| Crystal | Symmetry | System | Functional | Remark | Result | lab value |
|---|---|---|---|---|---|---|
| 6R-PbI2 | R-3m | - | evGW0@r2SCAN | - | calculated smallest valence-to-conduction band gap at the same k-point 3.330 eV | PbI2 (P-3m1): band gap = 2.5 eV (earlier measurements by other methods) |
| Ga₂In₂S₃Se | R3m | -1% isotropic strain within the (0001) plane | r2SCAN+D3(BJ) | - | relative change in the (0001) interplanar spacing 0.613 % | - |
| Ba₃Sb₂O₈ | R3̄m | +2.4% isotropic strain within the (0001) plane | DFT (PBEsol) | - | cell volume per atom 17.7 Å^3/atom | - |
| MoNi2Al3 | P4/mmm | - | r2SCAN meta-GGA | - | calculated E_gap 0.00 eV | - |
| rubidium tin hydride (Rb₂SnH₆) | Fm3̄m | - | MGGAC | - | CBM effective mass 0.43 m₀ | - |
| Zr2GaO | Cm | - | r2SCAN meta-GGA | doubtful: two programs disagree under PBEsol | lattice parameter c 7.577 Å | - |
| Al₇As₂Sb₅ | R3m | -2% [112̄0] uniaxial strain | HSE06 hybrid DFT | - | frequency of the lowest Γ-point optical mode (negative values denote imaginary frequencies) 32.90 1/cm | - |
| aluminum niobium oxide (AlNbO₄) | I4̄m2 | I4̄m2 symmetry prior to optimization | r2SCAN+D3(BJ) | - | frequency of the lowest Γ-point optical mode (negative values denote imaginary frequencies) 176.6 1/cm; average electronic part of the relative permittivity 4.537; long-wavelength refractive index n_∞ averaged over polarisation directions 2.130; Δn (n_e − n_o) 0.009 | - |
| indium gold oxide (In₃AuO₆) | P1̄ | - | DFT (PBEsol) | - | cell volume per atom 12.4 Å^3/atom | - |
| iron aluminum silicide (Fe₂AlSi) | P4/mmm | - | HSE06 hybrid DFT | - | cell volume per atom 10.6 Å^3/atom | - |
| Mg-Au-Ga compound MgAuGa | F4̄3m | - | BEEF-vdW | - | calculated E_gap 0.00 eV | - |
| WTiCN | Pmn2₁ | - | DFT (PBEsol) | without LO-TO splitting | highest Γ-point phonon frequency 737 1/cm | - |
| cadmium mercury tin sulfide (Cd₃HgSn₄S₄) | Cm | +1% [001] uniaxial strain | r2SCAN meta-GGA | - | calculated E_gap 0.00 eV | - |
| Al₄In₂As₃PSb₂ | C2 | - | HSE06 hybrid DFT | - | highest Γ-point phonon frequency of the simulation cell 381.0 1/cm; energy of mixing ΔE_mix (reference states: InAl₂P₂Sb and InAl₂As₂Sb, both in space group Imm2) 0.243 meV/atom | - |
| SrLu2S4 | Fd-3m | - | DFT (PBEsol) | - | static relative permittivity 12.7 | - |
| Sn₂Si₂Ge | R3m | -0.8% [0001] uniaxial strain | LAK | doubtful: the gap is so narrow that the bands may be crossed or inverted | calculated smallest valence-to-conduction band gap at the same k-point 0.044 eV | - |
| Ti3PtN | Pmmm | - | r2SCAN meta-GGA | - | crystal density 8.654 g/cm3; average distance from each atom to its closest neighbor 2.199 Å; lattice parameter along the a axis 2.919 Å; lattice constant b 3.987 Å; lattice parameter c 5.816 Å; average distance from the Ti site to its 2 nearest neighbors 2.050 Å | - |
| Ti2NbNi | Cmmm | - | DFT-LDA | - | near-Fermi-level density of states (DOS, window half-width ≈ 0.4 eV) 1.187 states/eV per atom | - |
| Hg₂Cd₂STe₃ | R3m | - | revPBE0+SOC | - | calculated E_gap 0.36 eV | - |
| Mg-La-Zn-Cd compound MgLaZn₂Cd | I4̄m2 | in the MgLaZn₂In lattice | rSCAN | - | near-Fermi-level density of states (DOS, window half-width ≈ 0.2 eV) 0.793 states/eV per atom | - |
| calcium lead oxide (Ca₂Pb₃O₈) | C2/m | pressurized to 10 GPa | vdW-DF3-opt2 | - | cell volume per atom 14.1 Å^3/atom | - |
| YSc3C2 | R-3m | - | SCAN | - | near-Fermi-level density of states (DOS, window half-width ≈ 0.4 eV) 0.673 states/eV per atom | - |
| Rh₃P₃I₅Cl | P31m | - | r2SCAN+D3(BJ)-ATM+SOC | - | calculated E_gap 0.00 eV | - |
| EuGe2-type BaSi₂ | - | - | r2SCAN meta-GGA | - | single-crystal elastic constant C33 84.94 GPa; single-crystal elastic constant C44 51.48 GPa; Poisson's ratio (Hill) 0.193; longitudinal wave velocity of the polycrystalline aggregate 5.145 km/s; polycrystalline shear wave velocity 3.173 km/s; Debye temperature from elastic constants 354.1 K | BaSi2 (Pnma): longitudinal speed of sound = 4.1 km/s (measured sound velocity), Debye temperature = 260 K |
| zinc-blende AlP | - | -0.5% isotropic strain within the (110) plane | SevenNet-0 (machine-learned potential) | - | total energy per atom referenced to zero strain 0.435 meV/atom; average in-plane stress (tensile positive) -0.667 GPa | - |
| CuAl2-type NiTa₂ | I4/mcm | - | PBEsol+DMFT | - | maximum dynamically screened moment of a d shell in the paramagnetic state 0.049 Bohr magnetons; maximum instantaneous local moment of a d shell 1.083 Bohr magnetons; m*/m_band 1.051 | - |
| WCo4Al3 | I4/mmm | on the lattice of WRu4Al3 | DFT (PBEsol) | - | near-Fermi-level density of states (DOS, window half-width ≈ 0.2 eV) 0.386 states/eV per atom; degree of spin polarisation around E_F 60.95 %; max. atomic spin moment m_s 0.822 Bohr magnetons | - |
| KNa2Au3SbP | R3m | - | DFT-LDA | - | E_form -0.40 eV atom⁻¹ | - |
| CoCu4Sn | F-43m | - | MS1 | not the ground state; doubtful: the cell isn't fully relaxed | near-Fermi-level density of states (DOS, window half-width ≈ 0.2 eV) 0.956 states/eV per atom; degree of spin polarisation around E_F -60.69 %; max. atomic spin moment m_s 1.738 Bohr magnetons | - |
| Ga2AlN2P | Imm2 | - | PET-MAD-S 1.6 (machine-learned potential) | without LO-TO splitting | highest Γ-point phonon frequency 663 1/cm | - |
| InCdCsBr₂Cl₄ | C2 | - | r2SCAN+D4+SOC | doubtful: it includes the strain energy of another functional's geometry | E_form -1.59 eV atom⁻¹ | - |
| silver cadmium bismuth oxide (Ag₃Cd₂BiO₆) | C2/m | -1% isotropic strain within the (010) plane | r2SCAN meta-GGA | - | frequency of the lowest Γ-point optical mode (negative values denote imaginary frequencies) 36.13 1/cm | - |